Simulation summary

When cubic B₄PN₃ (P4̄3m, no. 215) is calculated with MACE-MPA-0 (machine-learned potential) (remark: without LO-TO splitting), the ω_max(Γ) is 842 cm-1.
We ran EAM (force field) on orthorhombic Fe₂CoPd₂Ni₃ (Pmm2, no. 25) (remark: without LO-TO splitting) and found that its ω_max(Γ) is 278 cm-1.
When a 2D sheet of HfSSe is calculated with DFT-PBEsol (remark: without LO-TO splitting), the ω_max(Γ) is 309 cm-1.
When CuPt-ordered InAlP₂ (R3m, no. 160) (-4.5% biaxial strain in the (0001) plane, other dimensions held) is calculated with DFT-PBE (remark: without LO-TO splitting), the ω_max(Γ) is 449 cm-1.
As measured, Si0.5Ge0.5 (diamond-type random alloy, Fd-3m) has a highest zone-centre phonon of 490 cm⁻¹ (film, 300 K, Raman scattering). We ran DFT-PBE on zinc blende SiGe (+1.5% biaxial strain in the (001) plane, other dimensions held) (remark: without LO-TO splitting) and found that its ω_max(Γ) is 389 cm-1.
We ran MACE-MPA-0 (machine-learned potential) on trigonal MgZn₃S₂Se₂ (P3m1, no. 156) (-2.25% uniaxial strain along [0001]) (remark: without LO-TO splitting) and found that its ω_max(Γ) is 355 cm-1.
When unstrained SiC (3-layer polytype, F-43m) is measured, the highest zone-centre phonon is 795 cm⁻¹ (Raman). We ran non-SCC DFTB (tight binding) on 4H-carborundum (+1% biaxial strain in the (0001) plane) (remark: without LO-TO splitting) and found that its ω_max(Γ) is 783 cm-1.
When cubic TiFe (Pm3̄m, no. 221) is calculated with SevenNet-l3i5 (machine-learned potential) (remark: without LO-TO splitting), the ω_max(Γ) is 180 cm-1.
When 1T-hafnium(IV) selenide (-1% biaxial strain in the (0001) plane) is calculated with PBE+D3(BJ) (remark: without LO-TO splitting), the ω_max(Γ) is 225 cm-1.
We ran PBE+D3(BJ) on delta-zinc(II) chloride (remark: without LO-TO splitting) and found that its ω_max(Γ) is 304 cm-1.
We ran DFT-PBE on tetragonal RuWN₂ (P4/mmm, no. 123) (remark: without LO-TO splitting) and found that its ω_max(Γ) is 360 cm-1.
When cubic ReNiBi (F4̄3m, no. 216) is calculated with MACE-MPA-0 (machine-learned potential) (remark: without LO-TO splitting), the ω_max(Γ) is 171 cm-1.
When hexagonal RuIrGe (P6₃/mmc, no. 194) is calculated with PET-MAD-S 1.6 (machine-learned potential) (remark: without LO-TO splitting), the ω_max(Γ) is 266 cm-1.
We ran DFT-PBEsol on rhombohedral InBPSb (R3m, no. 160) (remark: without LO-TO splitting) and found that its ω_max(Γ) is 681 cm-1.
When AlB2-type hafnium diboride (P6/mmm, no. 191) (-3% uniaxial strain along [0001]) is calculated with DFT-r2SCAN (remark: without LO-TO splitting), the ω_max(Γ) is 785 cm-1.
We ran DFT-PBEsol on Cd2HgS3 (Imm2) (-1.5% biaxial strain in the (001) plane) (remark: without LO-TO splitting) and found that its ω_max(Γ) is 294 cm-1.
When orthorhombic AuInSnO₄ (Pmc2₁, no. 26) is calculated with SevenNet-l3i5 (machine-learned potential) (remark: without LO-TO splitting), the ω_max(Γ) is 592 cm-1.
We ran BLYP on tetragonal HfWO₄ (P4/mmm, no. 123) (remark: without LO-TO splitting) and found that its ω_max(Γ) is 615 cm-1.
When monoclinic HfSn₂SiO₈ (C2/m, no. 12) is calculated with MACE-MPA-0 (machine-learned potential) (remark: without LO-TO splitting), the ω_max(Γ) is 773 cm-1.
We ran PBE+D3(BJ) on Ga4TeSe2S (P3m1) (remark: without LO-TO splitting) and found that its ω_max(Γ) is 309 cm-1.
We ran MACE-MPA-0 (machine-learned potential) on monoclinic Sn₂Ge₃Te₅ (C2/m, no. 12) (remark: without LO-TO splitting) and found that its ω_max(Γ) is 137 cm-1.
We ran DFT-PBE on a sheet of WVS4 (remark: without LO-TO splitting) and found that its ω_max(Γ) is 412 cm-1.
Experiment gives NaCl (Fm-3m) a highest zone-centre phonon of 164 cm⁻¹ (film, far-infrared transmission). When halite (common salt) (on the lattice of AgCl) is calculated with PBE+SOC (remark: without LO-TO splitting), the ω_max(Γ) is 180 cm-1.
We ran PBE+D3(BJ) on tetragonal Al₂SbAs (P4̄m2, no. 115) (remark: without LO-TO splitting) and found that its ω_max(Γ) is 364 cm-1.